D022-ordered Ni$_{3}$Cr
functional: r²SCAN
near-Fermi-level density of states (DOS, window half-width ≈ 0.4 eV): 1.171 states/eV per atom
spin polarisation near the Fermi level: -9.30 %
highest spin moment of any atom: 2.503 Bohr magnetons
orbital magnetic moment μ$_{L}$ of the most magnetic species: 0.003 Bohr magnetons

Pb$_{3}$VHfS$_{10}$ (P3m1, No. 156)
functional: r²SCAN+D3(BJ)
near-Fermi-level density of states (DOS, window half-width ≈ 0.4 eV): 0.231 states/eV per atom
spin polarisation near the Fermi level: 70.00 %
highest spin moment of any atom: 1.566 Bohr magnetons

CdAl$_{5}$Fe (Ama2, No. 40)
functional: LDA
near-Fermi-level density of states (DOS, window half-width ≈ 0.4 eV): 0.339 states/eV per atom

ZrB$_{12}$ (Fm-3m, No. 225), under biaxial strain of +2.4% in the (111) plane, other dimensions fixed
functional: r²SCAN
near-Fermi-level density of states (DOS, window half-width ≈ 0.4 eV): 0.100 states/eV per atom
strain energy: 17.47 meV/atom
direction-averaged in-plane stress σ$_{ip}$ (positive for tension): 14.27 GPa

PuNi3-type Ni$_{3}$Y
functional: PBEsol
near-Fermi-level density of states (DOS, window half-width ≈ 0.4 eV): 1.010 states/eV per atom
spin polarisation near the Fermi level: -2.98 %
highest spin moment of any atom: 0.042 Bohr magnetons
observed: ordered moment 0.057 μB (for Ni, neutron diffraction)

MoTaTi$_{2}$GeSi (Pm, No. 6), [001]–[010] shear strain: +1.2%
functional: PBEsol
near-Fermi-level density of states (DOS, window half-width ≈ 0.4 eV): 0.686 states/eV per atom
strain energy: 0.963 meV/atom
tangential stress: 1.690 GPa

Al$_{12}$Ni$_{3}$CuNb$_{8}$ (R-3m, No. 166)
functional: PBEsol
near-Fermi-level density of states (DOS, window half-width ≈ 0.4 eV): 0.572 states/eV per atom

Sn$_{4}$Ti$_{6}$Zr (R-3m, No. 166), under biaxial strain of +2% in the (0001) plane, other dimensions fixed
functional: r²SCAN
near-Fermi-level density of states (DOS, window half-width ≈ 0.4 eV): 1.027 states/eV per atom
strain energy: 11.73 meV/atom
direction-averaged in-plane stress σ$_{ip}$ (positive for tension): 4.863 GPa

CuFe$_{3}$ (Cmcm, No. 63)
functional: PBEsol
near-Fermi-level density of states (DOS, window half-width ≈ 0.4 eV): 0.964 states/eV per atom
spin polarisation near the Fermi level: -27.51 %
highest spin moment of any atom: 2.466 Bohr magnetons
MCA energy (positive for easy-axis anisotropy): -0.007 meV/atom
magneto-crystalline anisotropy energy (MAE) per volume (positive values favour an easy axis): -0.104 MJ/m³
orbital magnetic moment μ$_{L}$ of the most magnetic species: 0.046 Bohr magnetons

Pt$_{7}$PdW$_{2}$Mo$_{2}$ (Pmm2, No. 25), under biaxial strain of -0.75% in the (001) plane
functional: PBEsol
near-Fermi-level density of states (DOS, window half-width ≈ 0.4 eV): 0.544 states/eV per atom
strain energy: 3.352 meV/atom
direction-averaged in-plane stress σ$_{ip}$ (positive for tension): -4.810 GPa

Ta2Nb2MoP5 (P-6m2)
functional: BEEF-vdW
near-Fermi-level density of states (DOS, window half-width ≈ 0.4 eV): 0.315 states/eV per atom

Mn3Co2PtCu2 (Fmm2)
functional: r²SCAN
remark: doubtful: it relaxed to a cell whose proportions differ from the given one's by over 8%
near-Fermi-level density of states (DOS, window half-width ≈ 0.4 eV): 0.596 states/eV per atom
highest spin moment of any atom: 3.962 Bohr magnetons